DFT results

ThOS [#129]; an optimally tuned hybrid with spin-orbit coupling; calculated energy gap 2.29 eV [measured: optical gap 2.22 eV (at an unstated temperature, by optical absorption, on a single crystal)]
dolomite-type BaSn(BO3)2; DFT-HSE06; calculated energy gap 5.81 eV
Sr2CoO4 [#4]; r2SCAN+U; calculated energy gap 1.94 eV
CsBiTe2 [R-3m]; HSEsol; calculated energy gap 1.55 eV
Y6RuI10 [#2]; DFT-HSE06; calculated energy gap 0.68 eV
C2H6SBr4 [#11]; r2SCAN+D4; calculated energy gap 1.86 eV
IrPSe [P213], start: r²SCAN; GW (G0W0@r2SCAN); calculated energy gap 2.08 eV
Ag3VS4 [#215], start: r²SCAN; GW (G0W0@r2SCAN); calculated energy gap 1.78 eV
YAgSe2 [I41md]; HSEsol; calculated energy gap 1.35 eV
Rb3RhO4 [#139]; DFT-r2SCAN; calculated energy gap 0.36 eV
AgReO4 [I41/a]; an optimally tuned hybrid with spin-orbit coupling; calculated energy gap 5.03 eV
LuCu5S4 [C2/c]; DFT-PBE; calculated energy gap 1.05 eV
AgV3Se6 [#162], no spin; r2SCAN+rVV10; calculated energy gap 0.00 eV
NiSnO2(OH)2 [#7]; DFT-HSE06; calculated energy gap 3.73 eV
RaAc2AgO5 [P4/mbm]; DFT-r2SCAN; calculated energy gap 0.82 eV
Ag2CuVTe4 [#111]; DFT-HSE06; calculated energy gap 1.20 eV
KH2I2 [P-4m2]; DFT-HSE06; calculated energy gap 2.06 eV
Al2Si2O5(OH)4 [P1]; an optimally tuned hybrid; calculated energy gap 9.54 eV
Tl4(OCN)Cl3 [#99]; DFT-HSE06; calculated energy gap 3.02 eV
ZnInGaO4 [#160]; DFT-HSE06; calculated energy gap 3.05 eV [measured: ZnInGaO4 (R-3m): band gap 3.27 eV (powder, optical gap)]
NaCrS2 [#160]; DFT-PBE; calculated energy gap 1.24 eV
NaSr2RhO6 [#4]; DFT-r2SCAN; calculated energy gap 0.65 eV
Ni3ZnAl2 [#164]; DFT-r2SCAN; calculated energy gap 0.00 eV
CsPdBr3 [Pm-3m]; optB86b-vdW; calculated energy gap 0.00 eV
Sr3(BO3)P [#194]; DFT-HSE06; calculated energy gap 2.91 eV
LiLuZnWO6 [R3]; DFT-HSE06; calculated energy gap 4.75 eV
Cu2PdCl4 [#5]; HSEsol; calculated energy gap 1.18 eV
TlBaI3 [#63]; DFT-HSE06; calculated energy gap 4.07 eV
KLi2FeO3 [#63]; DFT-r2SCAN; calculated energy gap 2.53 eV
UTa3C2N2 [#187]; DFT-r2SCAN; calculated energy gap 0.00 eV
TlSbTe2 [#166]; DFT-HSE06; calculated energy gap 0.42 eV
cubic perovskite CsPbF3; r2SCAN+rVV10; calculated energy gap 3.04 eV